Calculated properties

formula & space group & case & theory & remark & result & experimental value \\
\hline
Li$_{8}$PbO$_{6}$ & No. 148 & - & DFT (PBE) & - & theoretical E$_{g}$ (direct) 2.514 eV & - \\
Pd & Fm-3m & - & PW91 & - & second-order elastic constant C$_{44}$ 62.94 GPa & C44 = 71.7 GPa (single crystal, 300 K, adiabatic) \\
Hf$_{3}$TiSi$_{8}$ & No. 21 & - & PET-MAD-S 1.6 (machine-learned potential) & - & average volume per atom 15.5 A^3/atom & - \\
zinc-blende ZnS & No. 216 & - & DFT (PBEsol) & - & ε(0) 8.9 & static permittivity = 8.1 (zincblende) \\
YInAlN$_{3}$ & No. 99 & - & rev-vdW-DF2 & doubtful: so small a gap may close between the k-points & theoretical bandgap 0.02 eV & - \\
As & - & sheet & SevenNet-l3i5 (machine-learned potential) & - & average two-dimensional elastic modulus E$_{2D}$ 28.85 N/m & - \\
WCrTe4 & P-6m2 & +2.4% biaxial strain in the (0001) plane & rev-vdW-DF2 & - & N(E) within ~0.2 eV of E$_{F}$ 0.374 states/eV per atom; spin polarization near the Fermi level 78.55 %; highest spin moment of any atom 2.411 Bohr magnetons; energy relative to the unstrained structure 9.114 meV atom⁻¹; average in-plane stress (σ$_{xx}$ + σ$_{yy}$)/2 (tensile > 0) 2.408 GPa & - \\
fcc Rh & - & - & DFT (PBEsol) & - & N(E) within ~0.2 eV of E$_{F}$ 1.273 states/eV per atom; average v$_{F}$ 6.180 10⁵ m/s; second-order elastic constant C$_{11}$ 472.9 GPa; second-order elastic constant C$_{12}$ 209.6 GPa; second-order elastic constant C$_{44}$ 211.9 GPa; direction-averaged Drude plasma frequency 10.20 eV & C11 = 412.6 GPa (single crystal, 300 K), C12 = 193.5 GPa (single crystal, 300 K), C44 = 184 GPa (single crystal), plasma energy = 4.16 eV (from infrared Drude fit, optical) \\
Lu2CdS4 & Fd-3m & - & DFT (PBE) & - & heat of formation -1.67 eV atom⁻¹ & - \\
SrScCu$_{10}$ & No. 191 & +3% [0001] uniaxial strain, lateral dimensions fixed & DFT (PBE) & - & N(E) within ~0.4 eV of E$_{F}$ 0.500 states/eV per atom; energy relative to the unstrained structure 7.152 meV atom⁻¹; uniaxial stress σ (positive in tension) 4.808 GPa & - \\
WMoSeTe$_{3}$ & No. 156 & (0001) plane strained biaxially by -1.2% & PBE0@PBE & - & theoretical bandgap 1.72 eV & - \\
rock-salt KCl & - & - & DFT (PBE) & - & hole effective mass (harmonic mean over directions) 1.639 mₑ & - \\
TaSiCSn & No. 156 & - & DFT (PBEsol) & - & N(E) within ~0.4 eV of E$_{F}$ 0.670 states/eV per atom & - \\
K4Ag2AsBi & Amm2 & -1.5% biaxial strain in the (001) plane & PET-MAD-S 1.6+D3(BJ) (machine-learned potential) & - & average volume per atom 31.0 A^3/atom & - \\
RuSi$_{2}$ & No. 225 & - & DFT (PBE) & without LO-TO splitting & top zone-centre optical mode 250 cm⁻¹ & - \\
ScLuO$_{3}$ & No. 146 & - & DFT (PBEsol) & doubtful: it includes the strain energy of another functional's geometry & ΔE vs. R32 order -10.69 meV atom⁻¹ & - \\
SnSiO$_{4}$ & No. 51 & - & SevenNet-0 (machine-learned potential) & - & heat of formation -2.00 eV atom⁻¹ & - \\
Tl$_{2}$Ti$_{3}$VO$_{9}$ & No. 12 & - & DFT (r2SCAN) & - & highest spin moment of any atom 1.010 Bohr magnetons & - \\
LuScSi2O7 & C2 & +3% biaxial strain in the (001) plane & DFT (PBEsol) & doubtful & hole effective mass (harmonic mean over directions) 2.056 mₑ & - \\
TiGeC$_{2}$ & No. 186 & (0001) plane strained biaxially by +0.8% & GW (G0W0@PBE) & - & theoretical E$_{g}$ (direct) 1.704 eV & - \\
HfZrCN & No. 156 & lattice parameters set to HfMoCN values & rSCAN & - & N(E) within ~0.2 eV of E$_{F}$ 0.372 states/eV per atom; average v$_{F}$ 4.504 10⁵ m/s & - \\
TaSbO$_{5}$ & No. 6 & (100) plane strained biaxially by -1.6% & DFT (PBE) & - & theoretical bandgap 1.75 eV & - \\
Ti4CdAlC2 & P-6m2 & - & DFT (PBEsol) & - & N(E) within ~0.2 eV of E$_{F}$ 0.526 states/eV per atom & - \\
Ti2TaNbO8 & Pnc2 & on the lattice of Al2TaNbO8 & DFT (PBEsol) & doubtful & N(E) within ~0.4 eV of E$_{F}$ 0.519 states/eV per atom & - \\